La$_5$DyAl$_2$ (Amm2) by DFT (PBEsol) (remark: 4f moments left out) → net spin moment 0.0 μB per atom
YScBr6 (R3) by HSE06 hybrid DFT → calculated E$_g$^dir 4.69 eV
CaThIr$_2$P$_2$ (P$\bar{3}$m1) by r2SCAN meta-GGA → net spin moment 0.0 μB per atom
Rb2NaInF6 (Fm-3m) by HSE06 hybrid DFT → calculated E$_g$^dir 7.89 eV
MgGaBr$_3$ (R$\bar{3}$) by HSE06 hybrid DFT → calculated bandgap 3.8 eV
SrTiN$_2$ (P4/nmm) by r2SCAN meta-GGA → average volume per atom 15 Å³ per atom
TlAgTe (P2$_1$3) by r2SCAN meta-GGA → net spin moment 0.0 μB per atom
YTe (P6$_3$/mmc) by r2SCAN+rVV10 → ρ 6.13 g/cm³, cohesive energy 4.98 eV atom⁻¹, total density of states (TDOS) at E$_F$ 0.629 per eV per atom
Na3LaS3 (I4132) by r2SCAN meta-GGA → E$_f$ -1.7 eV atom⁻¹
SrZnAsH (P3m1) by r2SCAN meta-GGA → m$_e$* 0.18 m_e
NaAsF$_6$ (P1) by r2SCAN meta-GGA → average volume per atom 14 Å³ per atom
Cs2HfSe3 (Cmcm) by r2SCAN meta-GGA → minimum vertical gap E$_g$,dir of the model's initial r²SCAN bands 1.91 eV
1T-HfSe$_2$ by r2SCAN+D4 → ρ 7.24 g/cm³, formation energy with respect to competing phases -222 meV/atom [experimental value: density 7.46 g/cm³]
YFeSi (P4/nmm) by r2SCAN meta-GGA → E$_f$ -0.5 eV atom⁻¹
Ag$_2$WO$_4$ (P31m) by r2SCAN meta-GGA → net spin moment 0.0 μB per atom
NbI$_2$Cl$_3$ (C222$_1$) by r2SCAN+rVV10 → ρ 4.13 g/cm³, formation energy with respect to competing phases 31 meV/atom, cohesive energy 3.40 eV atom⁻¹
cubic Zr$_2$C (Fd$\bar{3}$m) by r2SCAN, from the optical spectrum → intraband plasma energy ħω_p 2.89 eV
RbI$_2$ (P$\bar{1}$) by rev-vdW-DF2 → E$_f$ -1.0 eV atom⁻¹
SrPtN (P4/mmm) by DFT (PBE) → ρ 8.47 g/cm³, formation energy with respect to competing phases -10 meV/atom, cohesive energy 4.82 eV atom⁻¹, total density of states (TDOS) at E$_F$ 0.34 per eV per atom
SnSi$_2$N$_4$ (Fd$\bar{3}$m) by r2SCAN meta-GGA → average volume per atom 10 Å³ per atom
AlPO$_4$ (C222$_1$) by r2SCAN+rVV10 → average volume per atom 14 Å³ per atom [experimental value: AlPO4 (P3121): volume 12.89 Å³/atom (diffraction)]
TlGeBrF$_2$ (P2$_1$/m) by perturbation theory for the dielectric response (r2SCAN) → electronic dielectric constant used for the polaron calculation 3.86
Zr$_2$NBr$_2$ (P$\bar{3}$m1) by rev-vdW-DF2 → E$_f$ -1.6 eV atom⁻¹
Nb$_4$CuBe (P4/mcc) by r2SCAN meta-GGA → average volume per atom 15 Å³ per atom